Computed values

Within PET-MAD (a learned potential that was trained on r²SCAN), at its own relaxed structure and not DFT's, intermetallic Nb₅Ga₃ (I4/mcm, No. 140) is found to have a ΔE_f of -0.41 eV per atom. As measured, Nb5Ga3 (I4/mcm) has a formation enthalpy of -212 kJ/mol (powder, high-temperature direct synthesis calorimetry).
NbIr (P4/mmm) was studied in r²SCAN+D4, where its ΔE_f equals -0.59 eV per atom.
Within B3LYP, Tl6SI4 (P4/mnc) (remark: it relaxed far from the starting structure) is found to have a ΔE_f of -0.76 eV per atom. When it is measured, the formation enthalpy is -595.1 kJ/mol, or -0.5607 eV/atom (298 K, EMF).
Ba3Dy2P4S16 (Pbcn) was studied in HSEsol, where its ΔE_f equals -1.36 eV per atom.